With PW91, we obtain for CuPdNiSn (space group F-43m, No. 216) (at the lattice parameters of CuPdNiGa) a density of states within about 0.2 eV of the Fermi level of 0.431 states/eV per atom, a mean Fermi velocity of 7.830 10⁵ m/s and a largest spin moment on one atom of 0.000 μB.
With PBEsol, we obtain for Ca3Zr3Sn2C2 (space group P-4m2, No. 115) (under biaxial strain of -0.5% in the (100) plane) a density of states within about 0.2 eV of the Fermi level of 0.494 states/eV per atom, an energy relative to the unstrained cell of 0.751 meV/atom and a mean in-plane stress, positive in tension of -1.098 GPa.
Calculations on GdFeO3 (space group Pm-3m) (at 20 GPa) with PBE yield a density of states within about 0.2 eV of the Fermi level of 0.470 states/eV per atom, a spin polarisation near the Fermi level of -66.99 % and a largest spin moment on one atom of 6.990 μB.
Calculations on Ti4Hf2CN (space group P-3m1, No. 164) with r2SCAN+rVV10 yield a density of states within about 0.2 eV of the Fermi level of 0.737 states/eV per atom.
Calculations on ordered In0.5Ga0.5As (space group R-3m, No. 166) with PBEsol yield a density of states within about 0.2 eV of the Fermi level of 0.536 states/eV per atom, a Drude plasma energy (mean over directions) of 7.499 eV, a Drude plasma energy (in the basal plane) of 7.486 eV, a Drude plasma energy (along c) of 7.525 eV, a resistivity times mean free path, ρλ (mean over directions) of 8.374 10⁻¹⁶ Ω m² and a resistivity times mean free path, ρλ (in the basal plane) of 8.344 10⁻¹⁶ Ω m².
With PBEsol, we obtain for MnPtPdNi (space group Pmmm, No. 47) (shear strain of +5.4% between the [001] and [100] directions) a density of states within about 0.2 eV of the Fermi level of 0.966 states/eV per atom, a mean Fermi velocity of 3.132 10⁵ m/s, a spin polarisation near the Fermi level of 8.00 %, a largest spin moment on one atom of 3.484 μB, an energy relative to the unstrained cell of 14.61 meV/atom and a shear stress of 6.570 GPa.
With TPSS, we obtain for Ta2MoN3 (space group P-6) a density of states within about 0.2 eV of the Fermi level of 0.410 states/eV per atom.
Calculations on MoTiN2 (space group P4/mmm, No. 123) (P = 2.5 GPa) with PBE+SOC yield a density of states within about 0.2 eV of the Fermi level of 0.571 states/eV per atom.
With SCAN, we obtain for In2AlNSb2 (space group I-4m2, No. 119) a density of states within about 0.2 eV of the Fermi level of 0.303 states/eV per atom.
With RPBE, we obtain for CaHfAg2Sn4 (space group P4/mmm, No. 123) (uniaxial [110] strain of -0.5%) a density of states within about 0.2 eV of the Fermi level of 0.412 states/eV per atom.
Calculations on HfTaSe4 (space group P2/m, No. 10) (under biaxial strain of +2.4% in the (100) plane) with LAK yield a density of states within about 0.2 eV of the Fermi level of 0.360 states/eV per atom.
With WC, we obtain for HfTa2MoC4 (space group R3m, No. 160) (uniaxial [1-100] strain of -3%) a density of states within about 0.2 eV of the Fermi level of 0.312 states/eV per atom.
With RPBE, we obtain for Fe4Co3Ni (space group P4/mmm) a density of states within about 0.2 eV of the Fermi level of 1.007 states/eV per atom, a spin polarisation near the Fermi level of -70.14 % and a largest spin moment on one atom of 2.788 μB.
With LDA+SOC, we obtain for GaB3N2Sb2 (space group Pmm2, No. 25) a density of states within about 0.2 eV of the Fermi level of 0.109 states/eV per atom.
Calculations on HfVSi4 (space group Amm2) (on the lattice of HfTiSi4) with PBE yield a density of states within about 0.2 eV of the Fermi level of 0.636 states/eV per atom.
With PBEsol, we obtain for NbW7 (space group Cmmm, No. 65) a density of states within about 0.2 eV of the Fermi level of 0.414 states/eV per atom.
In the lab, CuMnAs (Pnma) shows an ordered moment of 4.3 μB (for Mn, give or take 0.2, at 6 K, by neutron diffraction, on a single crystal of Cu₀.₉₈Mn₀.₉₆As). With PBE, we obtain for CuMnAs (space group Pmm2, No. 25) (under biaxial strain of -0.5% in the (001) plane) a density of states within about 0.2 eV of the Fermi level of 0.639 states/eV per atom, a spin polarisation near the Fermi level of 10.70 % and a largest spin moment on one atom of 3.090 μB.
With optB86b-vdW, we obtain for ordered Si0.5Ge0.3Sn0.2 (space group R3m, No. 160) (uniaxial [0001] strain of +2.4%) a density of states within about 0.2 eV of the Fermi level of 0.057 states/eV per atom.
With r²SCAN, we obtain for a nanosheet of TiTe2 (isotropic in-plane strain of +2.4%) a density of states within about 0.2 eV of the Fermi level of 0.353 states/eV per atom.
Calculations on EuTe (space group Fm-3m) with r2SCAN+D4 (remark: doubtful) yield a density of states within about 0.2 eV of the Fermi level of 0.462 states/eV per atom and a spin polarisation near the Fermi level of 86.92 %.
Calculations on Cr2CN (space group P-6m2, No. 187) (uniaxial [0001] strain of -4.5%) with LDA yield a density of states within about 0.2 eV of the Fermi level of 0.471 states/eV per atom.
With WC, we obtain for β′-ZnAg a density of states within about 0.2 eV of the Fermi level of 0.243 states/eV per atom and a mean Fermi velocity of 14.65 10⁵ m/s.
With PBE, we obtain for ordered PdGe0.5Si0.5 (space group P2_1, No. 4) a density of states within about 0.2 eV of the Fermi level of 0.308 states/eV per atom.
In experiments on FePt (CuAuI type, P4/mmm), the ordered moment is 2.8 μB (for Fe, 300 K, ordered, moment parallel to c, neutron diffraction). Calculations on FePt (space group Pm-3m, No. 221) with PW91 (remark: not the ground state) yield a density of states within about 0.2 eV of the Fermi level of 1.401 states/eV per atom, a mean Fermi velocity of 3.152 10⁵ m/s, a spin polarisation near the Fermi level of -78.10 % and a largest spin moment on one atom of 3.120 μB.
Calculations on RhCo (space group R-3m) with PBEsol yield a density of states within about 0.2 eV of the Fermi level of 1.550 states/eV per atom, a mean Fermi velocity of 3.546 10⁵ m/s, a spin polarisation near the Fermi level of -16.13 % and a largest spin moment on one atom of 1.727 μB.
Calculations on ScBN2 (space group C2/m, No. 12) with rVV10 yield a density of states within about 0.2 eV of the Fermi level of 0.127 states/eV per atom.
Calculations on Zr5Al2C3 (space group R-3m, No. 166) (under biaxial strain of -1.5% in the (0001) plane) with vdW-DF-cx yield a density of states within about 0.2 eV of the Fermi level of 0.310 states/eV per atom.
Calculations on MoReSe4 (space group P-6m2) with LDA (VWN) yield a density of states within about 0.2 eV of the Fermi level of 0.546 states/eV per atom.
With PBE, we obtain for Ta4WC5 (space group R-3m, No. 166) (+1.5% equibiaxial strain in (0001), other strain components zero) a density of states within about 0.2 eV of the Fermi level of 0.365 states/eV per atom, an energy relative to the unstrained cell of 11.35 meV/atom and a mean in-plane stress, positive in tension of 10.80 GPa.
Calculations on AgCu2Al (space group F-43m) (on the lattice of AgCu2Sn) with r2SCAN+rVV10 yield a density of states within about 0.2 eV of the Fermi level of 0.281 states/eV per atom and a mean Fermi velocity of 12.46 10⁵ m/s.
Calculations on ZrMoS4 (space group P-6m2, No. 187) with LDA (VWN) (remark: doubtful) yield a density of states within about 0.2 eV of the Fermi level of 0.197 states/eV per atom.
Calculations on Cu2I3 (space group R-3c, No. 167) (P = 8 GPa) with PBE yield a density of states within about 0.2 eV of the Fermi level of 0.915 states/eV per atom.